Formula & Symmetry & Case & measured & Functional & Remark & Result \\
\hline
2H-GaSb & - & - & GaSb (zincblende, F-43m): thermal conductivity = 0.35 W/(cm K) (300 K), thermal conductivity = 33 W/(m K) (298 K) & PBEsol & doubtful & orientation-averaged phonon thermal conductivity at 300 K 24.20 W/m·K; lattice thermal conductivity in the c direction at 300 K 23.41 W/m·K; orientation-averaged phonon thermal conductivity at 300 K for isotopically pure material 24.73 W/m·K \\
Cs2NiF6 & Fm-3m, #225 & - & - & PET-OMat-S (machine-learned potential) & - & orientation-averaged phonon thermal conductivity at 300 K 0.889 W/m·K; orientation-averaged phonon thermal conductivity at 300 K for isotopically pure material 0.889 W/m·K \\
AgHg2GaSe4 & I-42m & - & - & PBEsol & doubtful & orientation-averaged phonon thermal conductivity at 300 K 0.656 W/m·K; phonon thermal conductivity perpendicular to the c-axis at 300 K 0.700 W/m·K; lattice thermal conductivity in the c direction at 300 K 0.569 W/m·K; orientation-averaged phonon thermal conductivity at 300 K for isotopically pure material 0.658 W/m·K \\
CaMg2Sb2 & P-3m1, #164 & - & thermal conductivity = 4.55 W/(m K) (polycrystal, 295 K, laser flash) & PET-OMat-S (machine-learned potential) & - & orientation-averaged phonon thermal conductivity at 300 K 4.291 W/m·K; phonon thermal conductivity perpendicular to the c-axis at 300 K 4.404 W/m·K; lattice thermal conductivity in the c direction at 300 K 4.065 W/m·K; orientation-averaged phonon thermal conductivity at 300 K for isotopically pure material 4.333 W/m·K \\
MgAgGaSe3 & Cm, #8 & - & - & r2SCAN & doubtful & orientation-averaged phonon thermal conductivity at 300 K 2.114 W/m·K; orientation-averaged phonon thermal conductivity at 300 K for isotopically pure material 2.133 W/m·K \\
Mg2SeTe & R-3m, #166 & P = 2 GPa & - & PET-OMAD-S (machine-learned potential) & - & orientation-averaged phonon thermal conductivity at 300 K 3.848 W/m·K; phonon thermal conductivity perpendicular to the c-axis at 300 K 3.659 W/m·K; lattice thermal conductivity in the c direction at 300 K 4.224 W/m·K; orientation-averaged phonon thermal conductivity at 300 K for isotopically pure material 3.925 W/m·K \\
Mg3Zn2O5 & I4/mmm, #139 & P = 6 GPa & - & PET-OMat-S (machine-learned potential) & - & orientation-averaged phonon thermal conductivity at 300 K 13.27 W/m·K; phonon thermal conductivity perpendicular to the c-axis at 300 K 14.88 W/m·K; orientation-averaged phonon thermal conductivity at 300 K for isotopically pure material 13.59 W/m·K \\
2H-WSe2 & P6_3/mmc, #194 & uniaxially strained by -3% along [11-20] & unstrained WSe2 (P63/mmc): thermal conductivity = 2.2 W/(m K) (along c, 295 K, time-domain thermoreflectance), thermal conductivity = 40 W/(m K) (in the basal plane, 295 K, time-domain thermoreflectance), thermal conductivity = 2 W/(m K) (along c, bulk) & PET-OMAD-S+D3(BJ) (machine-learned potential) & - & orientation-averaged phonon thermal conductivity at 300 K 44.23 W/m·K; phonon thermal conductivity perpendicular to the c-axis at 300 K 63.52 W/m·K; lattice thermal conductivity in the c direction at 300 K 5.648 W/m·K; orientation-averaged phonon thermal conductivity at 300 K for isotopically pure material 48.69 W/m·K \\
polar orthorhombic ZrO2 & - & - & ZrO2 (phase not stated): thermal conductivity = 2 W/(m K) (typical value) & PET-OMat-S (machine-learned potential) & - & orientation-averaged phonon thermal conductivity at 300 K 6.535 W/m·K; orientation-averaged phonon thermal conductivity at 300 K for isotopically pure material 6.582 W/m·K \\
Al2AsSb & Pmn2_1, #31 & P = 1.5 GPa & - & PET-OMAD-S (machine-learned potential) & - & orientation-averaged phonon thermal conductivity at 300 K 21.24 W/m·K; orientation-averaged phonon thermal conductivity at 300 K for isotopically pure material 21.49 W/m·K \\
MgCO3 & P321, #150 & uniaxially strained by +1% along [0001] & MgCO3 (R-3c): thermal conductivity = 7.95 W/(m K) (polycrystal, 99% dense, 308 K, measured on a machined disk); unstrained MgCO3 (magnesite, R-3c): thermal conductivity = 5.83 W/(m K) (polycrystal, 298 K), thermal conductivity = 5.82 W/(m K) (298 K, natural) & PET-MAD-S 1.6 (machine-learned potential) & - & orientation-averaged phonon thermal conductivity at 300 K 8.421 W/m·K; phonon thermal conductivity perpendicular to the c-axis at 300 K 8.954 W/m·K; lattice thermal conductivity in the c direction at 300 K 7.356 W/m·K; orientation-averaged phonon thermal conductivity at 300 K for isotopically pure material 8.506 W/m·K \\
InGaAl2N4 & P-42m & +0.8% biaxial strain in the (110) plane & - & PET-OMat-S (machine-learned potential) & - & orientation-averaged phonon thermal conductivity at 300 K 72.63 W/m·K; phonon thermal conductivity perpendicular to the c-axis at 300 K 78.66 W/m·K; lattice thermal conductivity in the c direction at 300 K 60.56 W/m·K; orientation-averaged phonon thermal conductivity at 300 K for isotopically pure material 73.99 W/m·K \\
GaAl2P2As & I-4m2, #119 & uniaxially strained by +1.5% along [110] & - & PET-MAD-S 1.6 (machine-learned potential) & - & orientation-averaged phonon thermal conductivity at 300 K 42.83 W/m·K; phonon thermal conductivity perpendicular to the c-axis at 300 K 49.35 W/m·K; orientation-averaged phonon thermal conductivity at 300 K for isotopically pure material 43.92 W/m·K \\
NaLiS & P4/nmm, #129 & - & - & r2SCAN & - & orientation-averaged phonon thermal conductivity at 300 K 4.442 W/m·K; phonon thermal conductivity perpendicular to the c-axis at 300 K 4.621 W/m·K; lattice thermal conductivity in the c direction at 300 K 4.084 W/m·K; orientation-averaged phonon thermal conductivity at 300 K for isotopically pure material 4.529 W/m·K \\
CdHgTe2 & P-4m2, #115 & superlattice, 1/1 stacking & - & PET-MAD-S 1.6 (machine-learned potential) & - & orientation-averaged phonon thermal conductivity at 300 K 1.456 W/m·K; phonon thermal conductivity perpendicular to the c-axis at 300 K 1.467 W/m·K; lattice thermal conductivity in the c direction at 300 K 1.434 W/m·K; orientation-averaged phonon thermal conductivity at 300 K for isotopically pure material 1.462 W/m·K \\
Zn2SSe & R3m, #160 & - & - & PET-OMat-S+D3(BJ) (machine-learned potential) & - & orientation-averaged phonon thermal conductivity at 300 K 17.25 W/m·K; phonon thermal conductivity perpendicular to the c-axis at 300 K 17.39 W/m·K; lattice thermal conductivity in the c direction at 300 K 16.97 W/m·K; orientation-averaged phonon thermal conductivity at 300 K for isotopically pure material 18.08 W/m·K \\
β-GaS & P63/mmc & started as P63/mmc & thermal conductivity = 10 W/(m K) (single crystal, in the basal plane, 295 K, steady-state heat flow) & r2SCAN+D3(BJ) & - & orientation-averaged phonon thermal conductivity at 300 K 26.95 W/m·K; phonon thermal conductivity perpendicular to the c-axis at 300 K 39.51 W/m·K; orientation-averaged phonon thermal conductivity at 300 K for isotopically pure material 29.09 W/m·K \\
GaAlN2 & P4/mmm, #123 & uniaxially strained by -1.5% along [100] & - & PET-MAD-S 1.6+D3(BJ) (machine-learned potential) & - & orientation-averaged phonon thermal conductivity at 300 K 26.06 W/m·K; phonon thermal conductivity perpendicular to the c-axis at 300 K 27.93 W/m·K; lattice thermal conductivity in the c direction at 300 K 22.31 W/m·K; orientation-averaged phonon thermal conductivity at 300 K for isotopically pure material 26.27 W/m·K \\
KSbS2 & C2/c & +1.5% uniaxial strain along [010] & unstrained KSbS2 (C2/c): thermal conductivity = 1.58 W/(m K) (300 K) & PET-MAD-S 1.6+D3(BJ) (machine-learned potential) & - & orientation-averaged phonon thermal conductivity at 300 K 1.512 W/m·K; orientation-averaged phonon thermal conductivity at 300 K for isotopically pure material 1.517 W/m·K \\
MgZn3O4 & R-3m & - & - & r2SCAN & - & orientation-averaged phonon thermal conductivity at 300 K 7.073 W/m·K; phonon thermal conductivity perpendicular to the c-axis at 300 K 7.743 W/m·K; lattice thermal conductivity in the c direction at 300 K 5.734 W/m·K; orientation-averaged phonon thermal conductivity at 300 K for isotopically pure material 7.187 W/m·K \\
WN2 & Fd-3m, #227 & +3.6% equibiaxial strain in (001) & - & PET-OMAD-S (machine-learned potential) & - & orientation-averaged phonon thermal conductivity at 300 K 6.688 W/m·K; phonon thermal conductivity perpendicular to the c-axis at 300 K 7.175 W/m·K; lattice thermal conductivity in the c direction at 300 K 5.715 W/m·K; orientation-averaged phonon thermal conductivity at 300 K for isotopically pure material 6.703 W/m·K \\
MgB2C2 & Pnnm & at 10 GPa & - & PET-MAD-S 1.6 (machine-learned potential) & - & orientation-averaged phonon thermal conductivity at 300 K 58.23 W/m·K; orientation-averaged phonon thermal conductivity at 300 K for isotopically pure material 66.39 W/m·K \\
Mg4TeSe3 & P6_3mc, #186 & - & - & r2SCAN & - & orientation-averaged phonon thermal conductivity at 300 K 10.86 W/m·K; phonon thermal conductivity perpendicular to the c-axis at 300 K 10.13 W/m·K; lattice thermal conductivity in the c direction at 300 K 12.30 W/m·K; orientation-averaged phonon thermal conductivity at 300 K for isotopically pure material 11.52 W/m·K \\
Zn2AgInTe4 & I-42m, #121 & - & - & PET-MAD-S 1.6+D3(BJ) (machine-learned potential) & - & orientation-averaged phonon thermal conductivity at 300 K 3.644 W/m·K; phonon thermal conductivity perpendicular to the c-axis at 300 K 3.862 W/m·K; lattice thermal conductivity in the c direction at 300 K 3.209 W/m·K; orientation-averaged phonon thermal conductivity at 300 K for isotopically pure material 3.679 W/m·K \\